How well do first-principles methods describe Sr2AuN (Cmcm)?

Volume
- expt.: 23.61 Å³/atom (diffraction)
- calculated, PET-MAD-S 1.6 (machine-learned potential): 23.52 Å³/atom
- calculated, DFT-PBE: 24 Å³/atom
- calculated, DFT-PBEsol: 22.8 Å³/atom
- calculated, DFT (LDA): 21.9 Å³/atom
- calculated, DFT-r2SCAN: 23.49 Å³/atom
- calculated, rev-vdW-DF2: 23.23 Å³/atom